First-principles data

Formula, Symmetry, Case, Method, Remark, Result, experiment
SnCl2, C2/m, "neutral Sn vacancy (5-fold site), 27-atom cell", r2SCAN+rVV10, -, average outward movement of the atoms coordinating the defect site 0.046 Å; max. displacement of host atoms 0.861 Å, -
Sn2SbTe4, Fdd2, -, DFT-r2SCAN, -, formation enthalpy -0.1 eV/atom, -
Sn8Ge4PbSi3, Pm, -, DFT (LDA), -, mean density of states in a window of roughly ±0.4 eV centred on EF 0.129 states/eV per atom, -
TaMn, Pm-3m, "(110) slab, 10.7 Å film", DFT-r2SCAN, -, WF 4.7 eV, -
Ca2Ir3RhP4, C222, -, DFT-PBEsol, -, mean density of states in a window of roughly ±0.4 eV centred on EF 0.424 states/eV per atom, -
Mg5Pd4Ni, P4/mmm, -, DFT-PBEsol, -, lowest optical phonon frequency at Γ (imaginary shown as negative) 61.04 1/cm, -
Ti2AlO5, Cmcm, "(001) slab, 4.8 Å film", r2SCAN+D3(BJ), -, mean density of states in a window of roughly ±0.2 eV centred on EF 0.556 states/eV per atom, -
Cs2MgFeC6N6, Fm-3m, "Ga dopant on a C site, 1 in 12", r2SCAN+rVV10, -, net spin magnetic moment per cell 1 μB; maximum site-projected spin moment 0.600 μB, -
FeCo2Ni2, I4mm, "Pd dopant on a Co site (next to 8 Co and 4 Fe), 1 in 18", DFT-PBEsol, -, mean density of states in a window of roughly ±0.4 eV centred on EF 1.115 states/eV per atom; spin polarization around the Fermi energy -43.95 %; net spin magnetic moment per cell 61.77 μB; maximum site-projected spin moment 2.581 μB, -
Ta2MnCuPt12, I4/mmm, -, SevenNet-0 (machine-learned potential), -, average volume per atom 16 Å³ per atom, -
CaLaPd4Ga2, -, "(11-20) film, about 9 Å thick", DFT-PBEsol, -, mean density of states in a window of roughly ±0.2 eV centred on EF 0.561 states/eV per atom, -
MnCo2Sn, P4/mmm, -, r2SCAN+rVV10, -, mean density of states in a window of roughly ±0.4 eV centred on EF 0.699 states/eV per atom; spin polarization around the Fermi energy -7.18 %; maximum site-projected spin moment 3.455 μB, "MnCo2Sn (L2_1, Fm-3m): ordered moment 4 μB (for Mn)"
BaAu2Bi4, P42/mnm, -, DFT-r2SCAN, -, formation enthalpy -0.3 eV/atom, -
Ca6O5F, C2/m, "(010) slab, 10.1 Å film", r2SCAN+D3(BJ), -, surface formation energy 1.5 J/m², -
VTiTaC3, P3m1, "neutral Ti vacancy, 24-atom cell", DFT-PBEsol, -, mean density of states in a window of roughly ±0.4 eV centred on EF 0.341 states/eV per atom, -
ilmenite ZnSnO3, -, -, DFT-HSE06, -, computed maximum gap around the Fermi energy 3.425 eV; computed occupied-unoccupied gap 3.425 eV, "band gap 3.7 eV (powder, optical absorption)"
V2CoPd, P4/mmm, "(110) slab, 5.5 Å film", DFT-HSE06, -, WF 4.4 eV, -
chalcopyrite AgAlTe2, -, "Ir dopant on an Ag site, 1 in 10", DFT-HSE06, -, computed maximum gap around the Fermi energy 1.154 eV; computed occupied-unoccupied gap 1.154 eV, "undoped AgAlTe2 (chalcopyrite, I-42d): band gap 2.27 eV (300 K)"
ZrFe3B2, P6/mmm, -, WC, -, magnetization M 0.4 μB per atom, -
InGaSe3, P21/m, "nanosheet, 3 layers", rVV10, -, directional harmonic mean hole mass ⟨1/mh*⟩⁻¹ 0.432 m_0, -
t-HfO2, -, "Ce dopant on a Hf site, 1 in 8", r2SCAN+rVV10, doubtful: it includes the strain energy of another functional's geometry, substitutional energy 0.9 eV, -
La10In3Sb3, P-62m, "neutral Sb vacancy, 32-atom cell, from the pure elements", PET-OMat-S (machine-learned potential), -, E_f 3.5 eV, -
CsCdAs, -, "thin film exposing the (100) face, about 9 Å thick (on the ordered crystal's own axes)", DFT-HSE06, -, computed lowest direct band-gap energy E_dir 1.053 eV, -
MgSc2Sn, P4/mmm, "neutral antisite Sc on the Sn sublattice, 32-atom cell, from the pure elements", DFT (LDA), doubtful: it includes the strain energy of another functional's geometry, E_f 2.4 eV, -
SnS2, Fd-3m, "Te dopant on a S site, 1 in 32", DFT-r2SCAN, -, substitutional energy 0.9 eV, -
Ir7Ga, Fm-3m, -, DFT-PBEsol, -, B0 350 GPa, -
Nb4SnSe8, F-43m, "(001) slab, 5.3 Å film", TASK, -, WF 4.8 eV, -
HfSeTe, C2/m, "nanosheet, 3 layers", HSE06+D3(BJ), -, computed lowest direct band-gap energy E_dir 0.637 eV, -
Ba3SnN, P63/mmc, "(11-20) slab, 15.1 Å film", vdW-DF3-opt2, doubtful: it includes the strain energy of another functional's geometry, surface formation energy 0.5 J/m², -
SrAuBiSe3, P21/m, "(110) slab, 10.8 Å film", DFT-HSE06, -, computed lowest direct band-gap energy E_dir 1.108 eV, -
Ti2Fe3Sb2, R3m, -, MACE-MPA-0 (machine-learned potential), -, formation enthalpy -0.4 eV/atom, -
quaternary Heusler CrFeCoGe, F-43m, "(110) surface, 8.0 Å film", PBEsol+DMFT, -, largest lasting magnetic moment of any d shell in the paramagnetic regime 3.356 μB; largest instantaneous d-electron local moment 3.638 μB, -